[SevenNet-l3i5 (machine-learned potential)] Ba2CuO2F2 (I4/mmm), +5.4% shear strain between [110] and [001]: lowest optical phonon frequency at Γ (imaginary shown as negative) = 81.30 cm-1
[HISS] La3AlO (Pm-3m), +3.38% shear strain between [110] and [001]: density of electronic states g(E) within roughly 0.2 eV on either side of the Fermi level = 0.470 states/eV per atom, ΔE vs. the undeformed cell = 3.498 meV/atom, shearing stress (τ) = 1.355 GPa
[PBEsol+D3(BJ)] AcScTeO6 (P312), +2% uniaxial strain along [0001], other dimensions held: lowest optical phonon frequency at Γ (imaginary shown as negative) = 93.89 cm-1
[HSE06 hybrid DFT] NiCuSn4 (P4/mmm): bulk modulus K = 79 GPa
[PET-MAD-S 1.6 (machine-learned potential)] MgCdZnTe3 (Imm2): lowest optical phonon frequency at Γ (imaginary shown as negative) = 38.28 cm-1, isotropic average of the lattice thermal conductivity tensor at 300 K = 6.642 W/mK, mean κ_lat of the monoisotopic crystal at T = 300 K = 6.850 W/mK
[r2SCAN meta-GGA] LaBiFe2O6 (R32): V/N = 12.1 Å³/atom
[HSE06 hybrid DFT] anti-CdI2-type dititanium monoxide, +2% uniaxial strain along [1-100]: V/N = 12.0 Å³/atom
[PET-OMat-S (machine-learned potential)] MgScIrNi (F-43m): heat of formation = -0.56 eV/atom
[r2SCAN meta-GGA] MgZnO2 (C2/m), -2% uniaxial strain along [010]: calculated energy band gap = 2.92 eV; vs expt.: Mg0.5Zn0.5O (alloy): band gap 4.5 eV (film, metastable solid solution)
[HSE06 hybrid DFT] MgSc3Co2 (P4/mmm): total magnetic moment per atom = 0.19 μB per atom
[DD-PBE0] FrAgCu2Se2 (C2/m), +2% biaxial strain in the (010) plane: calculated Eg (direct) = 3.134 eV
[TASK] CdP2 (cadmium diphosphide) (I4122), on the lattice of CdAs2: calculated Eg (direct) = 1.656 eV; vs expt.: unstrained CdP2 (P43212): band gap 2.02 eV (single crystal, 293 K)
[GAM] LiClF2 (P63/mmc): V/N = 14.2 Å³/atom
[PBEsol+SOC] BiCrF6 (R-3): total magnetic moment per atom = 0.37 μB per atom
[HSE06 hybrid DFT] Zn5AgSi (P4/mmm): heat of formation = 0.07 eV/atom
[GGA-PBEsol] Nb5Pb3 (Cmmm): density of electronic states g(E) within roughly 0.2 eV on either side of the Fermi level = 0.716 states/eV per atom, Hill shear modulus = 33.25 GPa, modulus of elasticity (Hill average) = 92.55 GPa, Voigt-Reuss-Hill Poisson ratio ν_VRH = 0.392, longitudinal sound speed in the polycrystalline material = 4.052 km/s, polycrystalline transverse sound velocity = 1.710 km/s
[r²SCAN+D3(BJ)] zincblende gallium monoarsenide (F-43m), +0.75% shear strain between [110] and [001]: ΔE vs. the undeformed cell = 0.214 meV/atom, shearing stress (τ) = 0.455 GPa
[r2SCAN meta-GGA] InGaB2N4 (R3m): mh* (harmonic average over directions) = 0.584 m_0
[BEEF-vdW] MgCdSe2 (I-42d): heat of formation = -0.95 eV/atom
[HISS] Zr3Sc3Ru2Pt4 (I4/mmm): V/N = 17.7 Å³/atom
[GGA-PBEsol] SrSnF6 (P312), +1.8% shear strain between [11-20] and [1-100]: lowest optical phonon frequency at Γ (imaginary shown as negative) = 59.14 cm-1, mean clamped-ion dielectric constant = 2.063, polarization-averaged long-wavelength refractive index = 1.436
[GGA-PBEsol] CuGa2AsS2 (I-4m2): V/N = 19.7 Å³/atom
[GGA-PBEsol] In5P3Sb2 (Imm2): V/N = 28.7 Å³/atom
[HSE06 hybrid DFT] CoPd3 (P4/mmm), -1% biaxial strain in the (001) plane: lowest optical phonon frequency at Γ (imaginary shown as negative) = 92.35 cm-1
[r2SCAN meta-GGA] CaBeAsH (P3m1): heat of formation = -0.86 eV/atom
[GGA-PBEsol] Ti2TaMo3 (P4mm): bulk modulus K = 194 GPa
[GGA-PBEsol] InAl7N8 (P3m1): calculated energy band gap = 1.44 eV
[PET-OMat-S (machine-learned potential)] CsYS2 (P63/mmc): V/N = 29.3 Å³/atom
[GGA-PBEsol] TiPd3 (I4/mmm): basal-plane ρλ = 15.38 10⁻¹⁶ Ω m², ρλ figure of merit for c-axis transport = 13.79 10⁻¹⁶ Ω m²
[GGA-PBEsol] CrRh4 (I4/m), -0.5% uniaxial strain along [100]: V/N = 13.1 Å³/atom
[MS-B86bl] PtSe2 (platinum(IV) selenide) (Fd-3m): V/N = 24.4 Å³/atom; vs expt.: PtSe2 (P-3m1): volume 20.18 Å³/atom (diffraction)
[PET-OMat-S (machine-learned potential)] MoRhNi (P63/mmc): lowest optical phonon frequency at Γ (imaginary shown as negative) = -33.06 cm-1